Simulation summary

Formula & Symmetry & Case & Functional & Remark & Calculated energy gap [eV] & experimental value \\
\hline
K2OsCl4Br2 & Imm2 & at 1 GPa & GGA-PBEsol & - & 0.0 & - \\
Ge5Se6Sn & Pm & (001) biaxial strain, ε = +1% & HSE06 & - & 0.3 & - \\
MnMoP2 & P-3m1 & - & GGA-PBEsol & - & 0.0 & - \\
gamma-silver sulfide iodide & - & - & HSE06@PBE & - & 1.3 & Ag3SI (β, Pm-3m): optical gap = 1.11 eV (298 K, annealed, photoacoustic spectroscopy) \\
PbSnI6 & R3 & -2.4% uniaxial strain along [11-20] & PBE0@PBE & - & 2.0 & - \\
zinc blende gallium(III) nitride & - & external pressure of 4.5 GPa & GGA-PBE & - & 1.7 & GaN (zincblende, F-43m) at ambient pressure: band gap = 3.3 eV (0 K) \\
GeMgO2 & P4/nmm & - & LDA & - & 1.3 & - \\
Ag9Al2Ni & P-3m1 & external pressure of 2.5 GPa & GGA-PBE & - & 0.0 & - \\
Al2As5In3 & R3m & (0001) biaxial strain, ε = +2% & optB88-vdW & doubtful: the gap is so narrow that the bands may be crossed or inverted & 0.1 & - \\
anatase-type zirconium dioxide & - & -0.5% [001] uniaxial strain & HSE06@PBE & - & 5.9 & unstrained ZrO2 (phase not stated): band gap = 5.8 eV \\
phenacite-type germanium(IV) nitride & - & -3.6% biaxial strain in (0001), no Poisson relaxation & HSE06@PBE & - & 4.3 & - \\
MoTe4W & Pmmn & +0.75% [001] uniaxial strain & HSE06@PBE & - & 1.1 & - \\
Al2As3In & P3m1 & (0001) biaxial strain, ε = -1% & GLLB-SC & - & 1.7 & - \\
Ge7Si & Pmn21 & - & r2SCANh & - & 0.7 & - \\
Mg2SSe & P-4m2 & - & GGA-PBEsol & - & 2.7 & - \\
Al4AsP2Sb & Cm & - & HSEsol & - & 1.5 & - \\
Al2AsP & P3m1 & - & GGA-PBEsol & - & 1.6 & - \\
tetragonal SiS2 & I-42d & - & HSEsol & - & 3.9 & - \\
BGa2InN4 & Cm & - & PBE0@PBE & - & 3.1 & - \\
CdIn2Se4 & I-42m & -2.4% biaxial strain in the (001) plane & GGA-PBEsol & - & 0.7 & unstrained CdIn2Se4 (α): band gap = 1.61 eV (83 K, indirect, unpolarized, photoconductivity) \\
A15 Ta3Au & Pm-3n & - & optB86b-vdW & - & 0.0 & band gap = 0 eV (A15, a metal, no gap) \\
Co3Zn2 & R-3m & AFM stacking of FM (11-20) layers & GGA-PBE & - & 0.0 & - \\
F2Fe2OS2Sr2 & I4/mmm & AFM stacking of FM (101) layers & GGA-PBE & - & 0.0 & - \\
Mo2PS2 & R-3m & external pressure of 1.5 GPa & LDA & - & 0.0 & - \\
Fe5Ni4Pt & P4/mmm & shear strain of +5.4% between the [100] and [001] directions & LDA & - & 0.0 & - \\
Ge3Si5 & P-43m & (111) biaxial strain, ε = -2.4% & GFN1-xTB (tight binding) & doubtful: the gap is so narrow that the bands may be crossed or inverted & 0.1 & - \\
orthorhombic bismuth fluoride & - & (001) biaxial strain, ε = -4.5% & HSE06@PBE & - & 5.8 & - \\
lead(II) selenide & Cmcm & - & HSEsol & - & 1.2 & PbSe (halite, Fm-3m): band gap = 0.27 eV \\
2H-WTe2 & P63/mmc & - & GW (G₀W₀@PBE) & - & 1.1 & WTe2 (1T' monolayer, Pmn21): band gap = 0.06 eV (monolayer, film, ARPES) \\
MgSe4Zn3 & Pm-3m & - & MS2 & - & 0.0 & - \\
ZnP2O6 & C2/c & - & PBE0@PBE & - & 7.4 & - \\
C2N3V2W3 & Pm & - & GGA-PBEsol & - & 0.0 & - \\